First-principles data

Task: estimate the HSE06 result for ScInAlN₃ in P3m1.
Answer: calculated bandgap 2.45 eV

Q: What does LDA give for PbAl₂ZrO₆ in I4̄2m?
A: The volume is 10.0 Å3/atom.

Task: estimate the PBEsol result for SiO2 in P6222.
Answer: energy relative to the P43212 phase 0.96 meV atom⁻¹

Q: What does PBE give for GaAlP2 in P-4m2 (+1.5% uniaxial strain along [100])?
A: The unit-cell parameter c is 5.465 angstrom, the mass density is 3.128 g/cc, the mean nearest-neighbour (NN) spacing is 2.386 angstrom, the shortest Ga–neighbor distance in the first coordination shell is 2.390 angstrom and the d_max from Ga to its first coordination shell is 2.402 angstrom.

Task: estimate the PBEsol result for MgLi₂ in Fd3̄m ((001) in-plane biaxial strain of +2%) (remark: doubtful).
Answer: lowest ω_opt(Γ) (< 0 if imaginary) -38.61 cm⁻¹

Q: What does PBEsol give for Sr₂ZrPbO₆ in Pmm2 (at a pressure of 6 GPa)?
A: The calculated bandgap is 1.19 eV.

Task: estimate the LDA result for ZrSi₂N₄ in P2₁/m (remark: doubtful: it includes the strain energy of another functional's geometry).
Answer: formation energy from the elements -1.61 eV/atom

Q: What does LDA give for cubic perovskite caesium lead fluoride ((001) in-plane biaxial strain of -0.75%)?
A: The strain energy Es is 1.043 meV atom⁻¹ and the ⟨σ∥⟩ (tension positive) is -1.063 GPa.

Q: What does PBE give for CuPO₂ in P4mm?
A: The volume is 10.7 Å3/atom.

Q: What does MACE-MPA-0 (machine-learned potential) give for K₂TaNbO₆ in Pm?
A: The formation energy from the elements is -2.71 eV/atom.

Task: estimate the SevenNet-0 (machine-learned potential) result for Li4CaCdGe2 in R-3m (remark: without LO-TO splitting).
Answer: maximum zone-center phonon frequency (no LO-TO splitting) 358 cm⁻¹

Q: What does PBEsol give for NiAs-type TiSb in P63/mmc?
A: The volume is 21.3 Å3/atom.
In the lab, it shows a volume of 22.91 Å³/atom (diffraction).